DFT results

1. monoclinic Ta₂Nb₂AsP₃ [Cm]: GGA-PBEsol formation energy per atom -1.0 eV atom⁻¹
2. ThCr2Si2-type KNi₂Se₂, under an applied pressure of 1.5 GPa: GGA-PBE lattice parameter along the a axis 3.933 Å, c 12.82 Å, density 5.265 g/cm^3, mean distance to the closest neighbouring atom 2.570 Å, minimum first-shell distance around Ni 2.374 Å, longest Ni–neighbour distance in the first coordination sphere 2.374 Å; vs lab value: KNi2Se2 (I4/mmm) at ambient pressure: a = 3.909, c = 13.412 Å (300 K, diffraction)
3. AuBe5-type HfNi₅: GGA-PBE lattice parameter along the a axis 6.676 Å, density 10.54 g/cm^3, mean distance to the closest neighbouring atom 2.485 Å, minimum first-shell distance around Ni 2.344 Å, longest Ni–neighbour distance in the first coordination sphere 2.891 Å; vs lab value: a = 6.69 Å (fcc)
4. monoclinic Hf₂Ti₃Mo₃N₈ [Pm], +1.5% [001] uniaxial strain: GGA-PBE lattice parameter along the a axis 6.071 Å, lattice parameter b 3.038 Å, c 9.184 Å, density 8.828 g/cm^3, mean distance to the closest neighbouring atom 2.121 Å, minimum first-shell distance around N 2.086 Å
5. tetragonal SrBaHf₂O₆ [P4/mmm]: PET-OMAD-S (machine-learned potential) cell volume per atom 14 Å³ per atom
6. trigonal AuAlTe₂ [P3̄m1]: LAK theoretical energy band gap 0.0 eV
7. trigonal GdAlO₃ [P3m1]: PBE+D3(BJ) cell volume per atom 12 Å³ per atom; vs lab value: GdAlO3 (Pnma): volume 10.38 Å³/atom (295 K, diffraction)
8. monoclinic TaMoAs₂Cl₂ [Cm], -2.4% [001] uniaxial strain: PBE+D3(BJ) longest Cl–neighbour distance in the first coordination sphere 2.493 Å, average transverse strain 0.447 %
9. InAlAsSb [Pmm2], +3.6% uniaxial strain along [001]: PBE+D3(BJ) E_strained − E_unstrained 5.586 meV/atom, stress along the uniaxial loading direction (positive for tension) 1.887 GPa
10. In₃GaSe₃S, 2D sheet, biaxial in-plane strain ε = +2.4%: GGA-PBE (remark: doubtful) E_vac − E_CBM 4.7 eV
11. Na4AgAlSn2 [C2/m]: revPBE cell volume per atom 28 Å³ per atom
12. tetragonal Pb₂MnTeO₆ [I4/mmm]: PBE+U magnetic moment per atom 0.0 μ_B/atom
13. monoclinic Sc₄InAlN₆ [Cm]: vdW-DF-cx directional harmonic mean hole mass ⟨1/m_h*⟩⁻¹ 0.550 mₑ
14. cubic CsPbF₃ [Pm3̄m]: GGA-PBE density 5.619 g/cm^3, mean distance to the closest neighbouring atom 2.651 Å, lattice parameter along the a axis 4.896 Å, average F-site bond length (2 nearest neighbors) 2.448 Å; vs lab value: density 6 g/cm³, a = 4.81 Å (perovskite, high-temperature form)
15. CoAl5 [R-3c]: MACE-MPA-0 (machine-learned potential) minimum optical phonon frequency ω_min at the Γ point (imaginary modes negative) -26.24 cm⁻¹
16. zinc-blende ZnS [F-43m]: PBE+D4 theoretical energy band gap 2.2 eV; vs lab value: band gap 3.6 eV (sphalerite)
17. monoclinic NbW₃O₈ [Cm]: GGA-PBE theoretical energy band gap 0.0 eV
18. rhombohedral TiHf₃C₃N [R3m]: MACE-MPA-0 (machine-learned potential) (remark: without LO-TO splitting) top zone-centre optical mode 667 cm⁻¹
19. cubic CsCuMoS₄ [F4̄3m]: GGA-PBEsol formation energy per atom -0.6 eV atom⁻¹
20. cubic NbMo [Pm3̄m]: GGA-PBE cell volume per atom 17 Å³ per atom
21. Cd2Hg3Se2Te3 [Imm2], -3% biaxial strain in the (001) plane: GGA-PBEsol lattice parameter along the a axis 4.373 Å, lattice parameter b 4.374 Å, c 32.91 Å, density 7.215 g/cm^3, mean distance to the closest neighbouring atom 2.710 Å, minimum first-shell distance around Se 2.648 Å
22. Zr2InS3 [P-3m1]: GGA-PBE formation energy per atom -1.3 eV atom⁻¹
23. orthorhombic CrVO₄ [Cmmm], -2% [001] uniaxial strain: GGA-PBEsol density of states within about 0.2 eV of the Fermi energy 0.348 states/eV per atom, spin polarization P close to the Fermi level 91.68 %, highest spin magnetic moment among all atomic sites 2.227 μ_B; vs lab value: unstrained CrVO4 (Cmcm): ordered moment 2.1 μB (powder, for Cr, 4.2 K, low-resolution neutron diffraction)
24. minrecordite (CaZnC₂O₆): GW (G₀W₀@PBEsol) theoretical smallest direct gap 7.856 eV
25. MoSeTe, 2D sheet, biaxial in-plane strain ε = +1.2%: HSE06@PBE theoretical energy band gap 1.5 eV
26. HgSiS3, sheet: SevenNet-0 (machine-learned potential) (remark: doubtful: it includes the strain energy of another functional's geometry) formation energy per atom -0.1 eV atom⁻¹
27. hexagonal HoMn₆Sn₄Ge₂ [P6/mmm]: GGA-PBE formation energy per atom -0.2 eV atom⁻¹
28. BaMgGa4 [Pmmm]: MACE-MPA-0 (machine-learned potential) minimum optical phonon frequency ω_min at the Γ point (imaginary modes negative) 25.92 cm⁻¹
29. trigonal CoPdNi [P3m1]: r²SCAN (remark: doubtful: it includes the strain energy of another functional's geometry) formation energy per atom 0.1 eV atom⁻¹
30. WNbSe₄, 2D sheet: r²SCAN density of states within about 0.2 eV of the Fermi energy 0.600 states/eV per atom
31. ilmenite CdSnO₃ [R3̄], ε_biax = -1% in the (0001) plane: PBEsol+D3 directional harmonic mean hole mass ⟨1/m_h*⟩⁻¹ 2.094 mₑ, E_strained − E_unstrained 2.390 meV/atom, average in-plane stress (tensile positive) -2.941 GPa
32. tetragonal HfZrCN [P4/mmm]: PET-OMat-S (machine-learned potential) shear modulus (VRH average) 166.1 GPa, isotropic Young's modulus in the Voigt–Reuss–Hill (VRH) scheme 404.1 GPa, elastic stiffness c11 449.1 GPa, elastic stiffness c12 156.4 GPa, elastic stiffness c13 103.4 GPa, elastic stiffness c33 513.9 GPa